Calculated properties

Mg3HgZn2S6 (Cm) by HSE06 hybrid DFT → theoretical smallest direct gap 2.938 eV
ordered Ga0.375Al0.625As (Cm) by TASK → theoretical smallest direct gap 2.095 eV
cinnabar-type CdTe, strained +1.5% in shear between [11-20] and [1-100] by B3PW91 (remark: doubtful) → theoretical smallest direct gap 1.339 eV; vs expt.: unstrained CdTe (F-43m): band gap 1.45 eV (bulk)
CdMg7S6Se2 (P3m1), +1% biaxial strain in the (0001) plane by HSEsol → theoretical smallest direct gap 3.276 eV
ordered Mo0.25W0.75S0.25Se1.75 (Cm) by GFN1-xTB (tight binding) → theoretical smallest direct gap 1.720 eV
PbSn2Se2Te (P3m1) by HSE06 hybrid DFT (remark: doubtful: the cell may not be fully relaxed) → theoretical smallest direct gap 0.254 eV
MgGeO2 (I4mm) by rev-vdW-DF2 → theoretical smallest direct gap 2.114 eV
Mg2HgZn2Te5 (I-4m2) by MN15 → theoretical smallest direct gap 2.699 eV
SO2 (Aea2), -2% uniaxial strain along [010] by evGW0@r2SCAN → theoretical smallest direct gap 8.155 eV
ordered W0.5Mo0.5AsBr (P3m1), +1% (0001) biaxial strain by DSH → theoretical smallest direct gap 1.347 eV
CSe2 (P42/mnm), pressure: 6 GPa by HSE06+D3 → theoretical smallest direct gap 2.082 eV
Sc3Y4BN8 (P3m1) by HSE06 hybrid DFT → theoretical smallest direct gap 1.216 eV
C6H6N2O2Te (P-1), pressure: 0.5 GPa by HSE06+D3(BJ) → theoretical smallest direct gap 3.045 eV, directionally averaged hole effective mass (harmonic mean) 1.971 m₀
SnF4 (C2/c) by HSE06+D3 → theoretical smallest direct gap 4.854 eV
SrHOCl (P63mc) by sX-LDA → theoretical smallest direct gap 6.002 eV
ZnSb2O6 (C2/m), at 10 GPa by r2SCAN meta-GGA → theoretical smallest direct gap 1.787 eV; vs expt.: ZnSb2O6 (P42/mnm) at ambient pressure: band gap 3.35 eV (powder, UV-vis diffuse reflectance)